DFT results

## Ba2NiPtO6 in P21/m
r2SCAN+U, for its lowest face results
surface energy: 0.60 J/m²
ionisation energy of the face: 3.83 eV

## ordered Cs$_{0.5}$Rb$_{0.5}$BaHfTaO$_6$ in Pmma
r²SCAN results
energy of formation: -3.22 eV per atom

## Ni1 Pt1 Sn2 Th2 in P-4m2, (001) surface
r2SCAN+rVV10 results
remark: about 0.3 eV more on a face of like energy
semilocal ionisation energy: 4.06 eV
semilocal electron affinity: 3.60 eV

## Mg6 O20 Sn7 in P-1
r²SCAN results
energy of formation: -2.24 eV per atom

## BiSb3Te6 in R3m, (11-20) surface
r²SCAN results
adsorption energy of whole CH4 in r2SCAN: -0.10 eV

## Ta1 W3 in Fm-3m, dilute solid solution of copper
r²SCAN results
heat of solution of Cu: 1.69 eV
heat of solution of Cu at saturation: 1.69 eV
change of volume by one atom of Cu: -2.4 Å³
excess of the heat at saturation over that from the element: 0.00 eV

## LiMgRuAl in F-43m
r²SCAN results
density: 4.58 g/cm³
cohesive energy: 3.57 eV/atom
states at Fermi level: 0.377 per eV per atom

## Mg2 O4 Ru1 in P4$_1$22, (112) surface
r²SCAN results
surface energy: 1.72 J/m²

## C2 Mo1 Ta1 in P6$_3$/mmc
PBEsol results
shear modulus: 169 GPa
Young's modulus: 438 GPa

## C1 Ru1 in F-43m
HSE06 results
calculated band gap: 1.27 eV

## Ni14 Si1 Ti1 in C2/m, (001) surface
r²SCAN results
remark: on the TiNi8Si3 side of (001), next to Ni and Ti
energy of NH3's fragments side by side in r2SCAN: -1.72 eV

## Rb2HgCd2Te4 in I222
r2SCAN+rVV10 results
bulk modulus: 20 GPa

## HfW4N8 in P2/m
r²SCAN results
energy of formation: -0.76 eV per atom

## D019 WIr$_3$
r2SCAN+rVV10 results
net moment: 0.00 μB per atom

## I1 O7 Se1 Tl1 in P-1
r2SCAN+rVV10 results
volume: 15.9 Å³ per atom

## Co1 Pd1 Pt1 in P3m1
r²SCAN results
remark: the magnetic order is undecided
largest atomic moment: 2.23 μB
magnetisation: 0.00 T
size of the spin polarisation at Fermi level: 0.00 %
lead of parallel spins over the best other order: -1 meV per magnetic atom

## NaTa11B4Bi2 in I-4m2
r²SCAN results
volume: 16.5 Å³ per atom

## Mg3 Si2 Th4 in Amm2
r²SCAN results
density: 7.36 g/cm³
energy above competing phases: 195 meV/atom
cohesive energy: 4.45 eV/atom
states at Fermi level: 0.96 per eV per atom

## Hf11 Ni1 O24 in P-1, spin-unpolarized
r²SCAN results
density: 9.76 g/cm³
cohesive energy: 7.48 eV/atom

## H2 Mg2 O12 Rh1 Sb3 in P-1
a learned potential, on slabs that it relaxed and DFT didn't results
mean surface energy of the equilibrium shape, from slabs that a learned potential relaxed and DFT didn't: 0.93 J/m²
share of the equilibrium shape on its main form of face, from slabs that a learned potential relaxed and DFT didn't: 27 %
flatness of the equilibrium shape, from slabs that a learned potential relaxed and DFT didn't: 1.46
elongation of the equilibrium shape, from slabs that a learned potential relaxed and DFT didn't: 1.48
sphericity of the equilibrium shape, from slabs that a learned potential relaxed and DFT didn't: 0.85

## LaNb7S16 in Pmma
r2SCAN+rVV10 results
remark: the magnetic order is undecided
largest atomic moment: 0.41 μB
magnetisation: 0.00 T
size of the spin polarisation at Fermi level: 4 %
lead of parallel spins over the best other order: -1 meV per magnetic atom

## Al2 Ni13 Te5 in I4/m, (001) surface
RPBE results
adsorption energy of H by RPBE: -0.05 eV

## Ra2InSb2F in P42/mcm, (101) surface
r2SCAN+rVV10 results
surface energy: 0.59 J/m²

## carobbiite (KF)
r²SCAN results
volume: 18.8 Å³ per atom
observed: volume = 19.11 Å³/atom (diffraction)

## ordered Ge$_{0.2}$Si$_{0.8}$C in I-4
HSE06 results
calculated least direct gap: 2.92 eV
calculated band gap with spin-orbit coupling: 2.31 eV
density: 3.85 g/cm³
energy above competing phases: 79 meV/atom

## Li1 Mg11 Te16 Zn4 in I-42m
r²SCAN results
density: 4.14 g/cm³
energy above competing phases: 46 meV/atom
cohesive energy: 2.84 eV/atom
states at Fermi level: 0.33 per eV per atom

## Cu2 Nb2 O2 Rb3 Te6 Tl1 in P2$_1$
HSEsol results
volume: 32.6 Å³ per atom

## Mo1 Si16 Ta7 in P222
r²SCAN results
energy of formation: -0.41 eV per atom

## O4 Se1 Si2 in R-3m
r²SCAN results
volume: 18.6 Å³ per atom

## Bi2 Ge2 S5 in Pnma, (100) surface
r²SCAN results
ionization potential: 5.43 eV

## Cs1 Cu1 Hg1 S4 Sn1 in C2
r2SCAN+rVV10 results
shear modulus: 9 GPa
Young's modulus: 24 GPa

## Hf1 P1 Zr2 in P4$_2$/n, (101) surface
r²SCAN results
surface energy: 1.92 J/m²